CoO$_2$ (space group Pnnm, no. 58), (100) surface plane by r2SCAN → surface energy 1.60 J/m2
PbHfO$_3$ (space group R3c, no. 161) by r2SCAN → calculated band gap 3.49 eV [expt.: PbHfO3 (perovskite, Pbam): band gap = 3.4 eV (optical measurement)]
ZnGa$_2$GeAs$_4$ (space group I$\bar{4}$2m, no. 121) by r2SCAN+rVV10 → magnetic moment 0.00 μB/atom
Mg$_{13}$HgSi$_7$ (space group R3, no. 146) by r2SCAN → formation energy -0.16 eV/atom
LiTiO$_2$ (space group I4$_1$/amd, no. 141) by r2SCAN → mean absorption of a small sphere in water from 700 to 1350 nm 10.3 μm² per μm³, mean absorption of a small sphere in water from 400 to 700 nm 38.3 μm² per μm³
Fe$_2$CoNi (space group P2/m, no. 10) by r2SCAN → density 8.33 g/cm³, energy above competing phases 40 meV/atom, cohesive energy 4.80 eV/atom, states at Fermi level 0.39 per eV per atom
Ti$_6$Fe$_7$ (space group I4/mmm, no. 139) by r2SCAN → bulk modulus 173 GPa
Bi3Sb6Te (space group R3m) by r2SCAN+rVV10 → volume 31.9 Å³/atom
MoRe$_5$B$_2$ (space group Amm2, no. 38) by r2SCAN → formation energy -0.25 eV/atom
Ni2ZnAl (space group Fm-3m) by r2SCAN → volume 11.6 Å³/atom
Sc$_2$Si$_4$O$_{11}$ (space group C2/c, no. 15) by r2SCAN → static dielectric constant 9.7
Au$_2$Bi$_3$ (space group P6$_3$/mmc, no. 194), (10$\bar{1}$2) surface plane by r2SCAN+rVV10 → surface energy 0.68 J/m2
Al$_4$As$_2$S$_3$ (space group P1, no. 1) by r2SCAN+rVV10 → bulk modulus 49 GPa
Ca$_2$FeOsO$_6$ (space group P2$_1$/m, no. 11) by r2SCAN+U → density 6.15 g/cm³, energy above competing phases 21 meV/atom
BaMg(TeO$_3$)$_2$ (space group Pa$\bar{3}$, no. 205) by r2SCAN → volume 17.7 Å³/atom
TaNbC$_2$ (space group R$\bar{3}$m, no. 166), spin-orbit: if heavy by Eliashberg theory (on r2SCAN's linear response, with PBEsol's spin-orbit correction) → superconducting temperature by isotropic Eliashberg theory in r2SCAN, with any correction for spin-orbit coupling 12.8 K, superconducting temperature by anisotropic Eliashberg theory in r2SCAN, with any correction for spin-orbit coupling 13.2 K, electron-phonon coupling λ 0.93, logarithmic mean energy of the phonons that couple in r2SCAN, with any correction for spin-orbit coupling 22.9 meV, Sommerfeld coefficient γ in r2SCAN, with any correction for spin-orbit coupling 5.80 mJ/(mol K²), London penetration depth without defects in r2SCAN, with any correction for spin-orbit coupling 38 nm
wurtzite GaSb, temperature: 900, carriers: electrons, doping: 19 by AMSET, without screening, in r2SCAN with spin-orbit coupling → Seebeck coefficient with 10¹⁹ electrons per cm³ at 900 K by AMSET -216 μV/K
SrNd$_2$B$_{15}$H$_2$ (space group I4/mmm, no. 139) by r2SCAN, for the best-conducting or the mean polarisation → energy of the lowest plasmon for the best-conducting or the mean polarisation 1.78 eV
InZr$_3$N$_4$ (space group R$\bar{3}$m, no. 166) by r2SCAN → density 7.52 g/cm³, cohesive energy 6.19 eV/atom, states at Fermi level 0.352 per eV per atom
Ta2MoCN2 (space group Amm2) by r2SCAN → resistivity at 300 K 30.7 μΩ cm
K2NiF4-type Ba$_2$RuO$_4$ (space group I4/mmm, no. 139) by r2SCAN, for the best-conducting or the mean polarisation → energy of the lowest plasmon for the best-conducting or the mean polarisation 1.25 eV
MgAl2GeN4 (space group I-42m), (103) surface by r2SCAN → surface energy 2.61 J/m2
KNaMg$_2$H$_2$F$_4$ (space group Cmmm, no. 65) by r2SCAN+rVV10 → density 2.64 g/cm³, energy above competing phases 38 meV/atom, cohesive energy 3.86 eV/atom
BeB$_2$O$_4$ (space group Pmn2$_1$, no. 31) by r2SCAN → formation energy -2.62 eV/atom
Zr$_{10}$Al$_9$C$_{16}$ (space group P6$_3$/mmc, no. 194) by PBEsol → density 5.30 g/cm³, energy above competing phases 0 meV/atom, states at Fermi level 0.08 per eV per atom
YIn$_4$O$_6$ (space group I4/mmm, no. 139), spin-orbit: if heavy by isotropic Eliashberg theory in r2SCAN → superconducting temperature by isotropic Eliashberg theory 0.1 K
NaAl$_4$W$_3$Re$_4$O$_{27}$ (space group P2$_1$, no. 4) by r2SCAN → formation energy -2.30 eV/atom
Ga5As5H5I2BrCl2 (space group Pmn21) by r2SCAN with independent particles and HSE06's gap → spread of the onset of absorption between polarisations 1.11 eV, electronic permittivity by independent particles 5.42, limiting solar efficiency of a film 500 nm thick 8.8 %, absorption coefficient at 589 nm 0.00 per μm
CdZnO$_2$ (space group I$\bar{4}$2d, no. 122) by r2SCAN+rVV10 → calculated band gap 0.29 eV
Cu$_3$Co$_2$RhO$_6$ (space group C2/m, no. 12) by r2SCAN+U → formation energy -0.99 eV/atom
LiCdZnInTe$_4$ (space group I$\bar{4}$, no. 82) by r2SCAN → bulk modulus 35 GPa
Sn$_3$W$_2$O$_9$ (space group C2, no. 5) by r2SCANh → volume 14.4 Å³/atom